First-principles data

- β-InSe, atomically thin sheet, number of layers: 1: rVV10 ionization potential 6.1 eV
- Al3B5N8 [Cm], neutral N vacancy (site 7 of 8), 32-atom cell: PBE (remark: doubtful) calculated widest gap near the Fermi level 1.363 eV
- ordered Mg0.5Zn0.5S0.75Se0.25 [Pmm2, #25]: PET-OMat-S (machine-learned potential) volume 22 Å³/atom
- TiNiSn [I-4m2], Nb substituting for Ti, under +0.75% of biaxial strain in the (001) plane, 12.5% Nb: PBEsol calculated widest gap near the Fermi level 0.479 eV, calculated gap between filled and empty levels 0.000 eV
- scheelite-type BaWO4 [I41/a]: PBEsol formation energy -2.7 eV/atom [experiment: formation enthalpy = -407 kcal/mol (298 K)]
- HfSi [P63/mmc, #194], (11-20) surface plane, slab thickness = 5.6 Å: PBEsol density of states within about 0.2 eV of the Fermi level 1.075 states/eV per atom
- Si4GeC3 [P-43m, #215]: PET-MAD-S 1.6 (machine-learned potential) energy of mixing from SiGe and SiC in the F-43m structure 417.4 meV/atom
- Ru2B3 [P63/mmc, #194], (10-10) surface plane, slab thickness = 7.5 Å: PBEsol surface energy 2.9 J/m2
- ordered InTe0.5Se0.5 [Pmn21, #31], atomically thin sheet, number of layers: 1: HSEsol electron affinity 4.1 eV
- ordered Sb2Se0.5S0.5Te2 [P1, #1], Te-site As (site 1 of 4), substitution level 1/12: r2SCAN calculated widest gap near the Fermi level 0.492 eV, calculated gap between filled and empty levels 0.000 eV
- TiMoN2 [P-3m1]: PBEsol lattice constant a 2.833 Å, lattice constant c 5.530 Å, density 7.421 g/cm³, mean distance to the nearest neighbour 2.128 Å, shortest distance between two atoms 2.114 Å
- ilmenite-type ZnGeO3 [R-3], Cr substituting for Ge, 12.5% Cr: PBE calculated widest gap near the Fermi level 1.093 eV, calculated gap between filled and empty levels 0.000 eV
- rutile-type CrO2: PBE density of states within about 0.2 eV of the Fermi level 0.241 states/eV per atom, spin polarisation near the Fermi level 100 %, largest spin moment on one atom 2.108 μB
- SrCrO4 [P21/c, #14]: PBEsol volume 14 Å³/atom [experiment: volume = 14.26 Å³/atom (diffraction)]
- Hg4SeSTe2 [Pm]: Stillinger-Weber (force field) volume 30 Å³/atom
- Li3Cl2I [I4/mmm, #139], (110) surface plane, slab thickness = 13.7 Å: r2SCAN (remark: doubtful) electron affinity 1.0 eV
- bcc Au, (110) surface plane, slab thickness = 4.6 Å: PBE density of states within about 0.2 eV of the Fermi level 0.314 states/eV per atom
- Na2MnCl4 [Pbam], (010) surface, 5.9 Å film: revPBE largest spin moment on one atom 4.522 μB
- GeBiSbTe4, neutral Bi-on-Te antisite (next to 3 Bi) in a sheet, relative to the pure elements, supercell of 28 atoms: PBE (remark: doubtful: it includes the strain energy of another functional's geometry) formation energy 0.8 eV
- In2SeS, Sb substituting for Se in a sheet, 1 in 8: WC net spin moment of the cell 0.998 μB, largest spin moment on one atom 0.391 μB
- ordered Hf0.75Zr0.25O2 [P2/m, #10]: HSE06@PBE calculated widest gap near the Fermi level 5.650 eV, calculated gap between filled and empty levels 5.650 eV
- Ba2SnPbTi4O12 [Amm2]: SevenNet-l3i5 (machine-learned potential) bulk modulus 64 GPa
- KC [Immm, #71], (100) surface plane, slab thickness = 9.3 Å: PBE+D3(BJ) ionization potential 3.8 eV
- InGaNAs [P3m1], (11-20) surface, 5.6 Å film: PBEsol ionization potential 5.2 eV